Compound  Symmetry  System  Functional  Remark  Result  experiment
Hf₃SnSe₈  P3̄m1  on the lattice of Hf3SnS8  PBE+D3(BJ)  -  density of states within about 0.4 eV of the Fermi level 0.155 states/eV per atom  -
Sn₂Si₄C₅Ge  Pm  -0.5% uniaxial strain along [100]  DFT (PBE)  -  density of states within about 0.4 eV of the Fermi level 0.085 states/eV per atom; energy relative to the unstrained cell 0.292 meV/atom; uniaxial stress, positive in tension -1.311 GPa  -
FeCu₃Co₄Mn₄Ni₄  I4mm  at 10 GPa  BLYP  -  net moment 1.30 μB per atom  -
W₂SSe₃  -  free-standing 2D crystal, +2% uniaxial strain in its plane, at right angles to a shortest lattice vector  SCAN  doubtful  electron affinity 3.75 eV  -
wurtzite tin carbide  -  +1.5% biaxial strain in the (0001) plane  PBE0@PBE  -  calculated smallest direct gap 2.013 eV  -
Sn₅Ge₆Si₃  R3m  -1.5% biaxial strain in the (0001) plane, other dimensions held  PET-OMat-S+D3(BJ) (machine-learned potential)  -  energy relative to the unstrained cell 4.917 meV/atom; mean in-plane stress, positive in tension -2.068 GPa  -
spinel CdCr2Se4  Fd-3m  -1% uniaxial strain along [111]  WC  -  net moment 0.86 μB per atom  unstrained CdCr2Se4 (Fd-3m): saturation moment per atom 0.8543 μB (magnetometry)
Zr₃GeO₈  Cmmm  -  MACE-MPA-0+D3(BJ) (machine-learned potential)  -  energy of formation -3.06 eV per atom  -